DFT results

## CsRbIn2BrCl5 (Imm2)
PBE+D3 results
ΔH$_f$: -1.66 eV atom⁻¹

## stannite Cu$_2$HgSnSe$_4$
PBE results
remark: doubtful: it includes the strain energy of another functional's geometry
ΔH$_f$: -0.22 eV atom⁻¹

## Ga3AlAs4 (P3m1)
GFN1-xTB (tight binding) results
V/N: 23.4 Å^3/atom

## cubic SrNbO$_3$, -0.5% [110] uniaxial strain
PBE results
lowest zone-center optical phonon frequency (negative if imaginary): 83.01 cm⁻¹

## Ni4InGa (P-6m2)
LDA results
remark: doubtful
electronic DOS in a window of about ±0.2 eV centered on the Fermi energy: 0.511 states/eV per atom

## 24R-SiC (R3m), (0001) plane strained biaxially by +0.5%
PBEsol results
CBM effective mass: 0.44 m_0
lab value: unstrained SiC (alpha, wurtzite, P63mc): electron mass = 0.6 m_e (300 K)

## SnSi$_3$Ge$_4$ (P3m1), (0001) plane strained biaxially by +1.2%
PBE results
V/N: 24.4 Å^3/atom

## Ga$_2$AlP$_2$As (Imm2)
PBEsol results
bulk modulus B$_0$: 80 GPa

## Cu$_3$PSb (P$\bar{6}$m2), under an applied pressure of 15 GPa
r²SCAN results
remark: doubtful: the k-mesh, or the interpolation on it, may be too coarse
electronic DOS in a window of about ±0.2 eV centered on the Fermi energy: 0.598 states/eV per atom

## YF3 (Pnma)
PBE results
lattice parameter a: 6.203 Å
unit-cell parameter b: 6.921 Å
unit-cell parameter c: 4.790 Å
crystallographic density D$_x$: 4.713 g/cm3
mean nearest-neighbour (NN) spacing: 2.251 Å
lab value: a = 6.354, b = 6.854, c = 4.395 Å (diffraction, on the paper's own axes), density = 5.069 g/cm³ (orthorhombic YF3 type, X-ray density, X-ray diffraction)

## Sr$_2$MoCrO$_6$ (P4/mmm), (001) biaxial strain, ε$_∥$ = +2%, ε$_⊥$ = 0
PET-OMat-S (machine-learned potential) results
remark: not the ground state
strain energy per atom: 10.66 meV per atom
avg. in-plane stress (+ = tension): 6.448 GPa

## LiMnSiO4 (P212121)
r²SCAN results
maximum local spin moment: 3.790 μ_B

## PtPdTe$_4$ (P2/m)
LDA results
remark: doubtful: it includes the strain energy of another functional's geometry
ΔH$_f$: -0.38 eV atom⁻¹

## HfTa$_4$C$_5$ (R$\bar{3}$m), (0001) plane strained biaxially by -0.5%
PBEsol results
calculated band gap: 0.00 eV

## RuPt (P$\bar{6}$m2)
rev-vdW-DF2 results
V/N: 14.7 Å^3/atom

## InGaAl4N6 (Cm), -0.75% uniaxial strain along [100]
PBEsol results
V/N: 11.3 Å^3/atom

## AlB$_6$Sb$_7$ (Fmm2)
HSE06 results
calculated band gap: 0.00 eV

## ZnCl2 (R-3m), on the lattice of NiCl2
LDA results
lowest zone-center optical phonon frequency (negative if imaginary): 147.5 cm⁻¹

## NaTiSSe (Pmm2)
LDA results
longest center-to-vertex distance in the Na coordination polyhedron: 2.792 Å

## Hf$_4$SeS$_3$Te$_4$, two-dimensional structure
PBEsol results
remark: doubtful
workfunction: 4.73 eV

## PbFe$_2$SnO$_6$ (R3)
PBEsol results
lattice parameter a: 5.386 Å
unit-cell parameter c: 14.10 Å
crystallographic density D$_x$: 7.504 g/cm3
mean nearest-neighbour (NN) spacing: 2.006 Å
minimum first-shell coordination distance d$_{min}$ of Pb: 2.421 Å
longest center-to-vertex distance in the Pb coordination polyhedron: 2.586 Å

## Mn$_3$Fe$_3$Sn$_2$ (P$\bar{6}$m2), (0001) plane strained biaxially by +1%
SevenNet-l3i5 (machine-learned potential) results
V/N: 13.9 Å^3/atom

## Pt$_3$S$_2$Se$_4$ (C2/m), (001) plane strained biaxially by -0.8%
PBE+D3(BJ) results
V/N: 19.0 Å^3/atom

## Au3Cu5Sn8 (Pm), +3% uniaxial strain along [001], other dimensions held
r²SCAN results
calculated band gap: 0.00 eV

## Mg$_7$ZnSe$_8$ (Cmmm)
r²SCAN results
θ$_D$^el: 383.5 K

## SnPtS$_4$, two-dimensional structure, uniaxially strained by +1% along a shortest lattice vector
PBEsol results
ionization potential: 6.11 eV

## MgCdZn$_2$Te$_4$ (P$\bar{4}$m2)
PBE results
lowest zone-center optical phonon frequency (negative if imaginary): 36.36 cm⁻¹

## TiSiO$_4$ (Cmmm)
LDA+U results
hole effective mass m$_h$* harmonically averaged over directions: 1.641 m_0
arithmetic mean of the Voigt and Reuss shear moduli: 156.2 GPa
isotropic Young's modulus in the Voigt–Reuss–Hill (VRH) scheme: 394.4 GPa

## WMoSe$_2$Te$_2$ (P3m1), (0001) plane strained biaxially by +1.5%
rVV10 results
calculated smallest direct gap: 0.366 eV

## orthorhombic Mo$_2$C
r2SCAN+SOC results
V/N: 12.4 Å^3/atom

## IrO$_2$ (P4$_2$/mnm)
r²SCAN results
lattice parameter a: 4.507 Å
unit-cell parameter c: 3.178 Å
crystallographic density D$_x$: 11.54 g/cm3
mean nearest-neighbour (NN) spacing: 1.968 Å
minimum first-shell coordination distance d$_{min}$ of Ir: 1.968 Å
longest center-to-vertex distance in the Ir coordination polyhedron: 2.003 Å
lab value: a = 4.499, c = 3.155 Å (rutile), density = 11.66 g/cm³ (tetragonal)

## full-Heusler VFe$_2$Si, keeping the MnFe$_2$Si lattice
LDA results
magnetic moment per atom: 0.19 μB per atom